Calculated properties

Formula	Space group	System	Theory	Remark	Result	observed
CoRuP2	P21/m, #11	neutral point defect P_Co, supercell of 32 atoms	SOGGA	-	average DOS within approximately ±0.4 eV of the Fermi level 0.447 states/eV per atom	-
Ga2Se2Te	I41md, #109	point defect Cr_Ga, 1 of 16 replaced	DFT-HSE06	-	length of lattice vector a 7.395 Å; cell length c 10.83 Å; avg. dopant–NN distance (4 neighbors) 2.497 Å; change in cell volume per atom 0.300 %	-
Rb2RuI6	Fm-3m, #225	-	DFT-HSE06	doubtful: it includes the strain energy of another functional's geometry	ΔH_f -0.89 eV atom⁻¹	-
(101)-oriented Ta4Pt5Zn surface	P4/mmm, #123	d_slab = 11.1 Å	DFT-r2SCAN	-	vacuum work function 4.43 eV	-
Au2In	-	(101)-oriented slab, roughly 9 Å in thickness, outermost In sites occupied by Bi	MS-PBEl	-	average DOS within approximately ±0.2 eV of the Fermi level 0.378 states/eV per atom	-
(100)-oriented SrLaAgSe3 surface	P21/m, #11	d_slab = 15.3 Å	r2SCAN+SOC	doubtful: it includes the strain energy of another functional's geometry	E_surf 0.73 J m⁻²	-
Sr3BeN2O	P4/mmm	-	DFT-HSE06	-	calculated minimum vertical band gap 2.118 eV	-
AlB2PAs2	Imm2	(100) surface, 7.0 Å film	DFT-HSE06	-	ionization energy 5.94 eV	-
(110)-oriented CoCr2Se4 surface	C2/m, #12	d_slab = 10.2 Å	r2SCAN+rVV10	-	vacuum work function 5.26 eV	-
SrPd2Si2	I4/mmm	(100) surface, 10.7 Å film	HSEsol	doubtful: it includes the strain energy of another functional's geometry	E_surf 1.15 J m⁻²	-
(001)-oriented SrNi4P2 surface	P42/mnm, #136	d_slab = 8.7 Å	r2SCAN+rVV10	-	average DOS within approximately ±0.2 eV of the Fermi level 0.845 states/eV per atom	-
In2Te5(II)	-	2D sheet, layer number N = 1	HSE06+D3(BJ)	-	calculated bandgap energy 1.73 eV	-
(110)-oriented Fe3Ge surface	Fm-3m, #225	d_slab = 6.0 Å	DFT-r2SCAN	-	vacuum work function 4.61 eV	-
Sr2Sc2Bi2S	I4/mmm, #139	-	HISS	-	average DOS within approximately ±0.2 eV of the Fermi level 0.928 states/eV per atom	-
RhCu2	P-3m1	(0001) surface, 12.5 Å film	BLYP	-	calculated bandgap energy 0.00 eV	-
(11-20)-oriented Sc2GeTe surface	R3m, #160	d_slab = 4.0 Å	DFT-r2SCAN	-	calculated minimum vertical band gap 0.242 eV	-
(101)-oriented Cs2Ga3 surface	I4/mmm, #139	d_slab = 5.8 Å	BEEF-vdW	doubtful: it includes the strain energy of another functional's geometry	E_surf 0.09 J m⁻²	-
YMnGe	-	(001)-oriented slab, roughly 14 angstroms thick, using the ordered phase's crystallographic axes, outermost yttrium atoms replaced by magnesium	DFT-r2SCAN	-	net magnetic moment μ 0.99 μB per atom	-
KTaO3	C2/m, #12	neutral point defect v_O (site 2 of 3), supercell of 30 atoms	DFT-HSE06	doubtful: differences from other cells or methods may come from unequal k-meshes, smearings or other settings	largest atomic spin magnetic moment 0.450 μB	-
GaTaO4	Pnc2, #30	neutral point defect Ga_Ta, supercell of 24 atoms	DFT-PBEsol	-	calculated widest DOS gap near the Fermi level E_F 3.427 eV; calculated energy of the lowest unoccupied state relative to the highest occupied state 0.000 eV	undoped GaTaO4 (P2/c): band gap = 4.61 eV (powder, diffuse reflectance)
TiNi2Cu	P4/mmm	-	r2SCAN+rVV10	-	cell volume per atom 11.9 Å³ per atom	-
Sc8C3N	R-3m, #166	neutral point defect v_Sc (next to 2 C and 1 N), supercell of 24 atoms	DFT-HSE06	-	average DOS within approximately ±0.4 eV of the Fermi level 0.414 states/eV per atom	-
CaMgS2	Cmcm, #63	-	PET-OMat-S (machine-learned potential)	-	ΔH_f -1.72 eV atom⁻¹	-
CoSe	R3m, #160	point defect Bi_Se, 1 of 15 replaced	DFT-r2SCAN	-	length of lattice vector a 9.984 Å; cell length c 3.271 Å; avg. dopant–NN distance (5 neighbors) 2.579 Å; change in cell volume per atom 1.786 %	-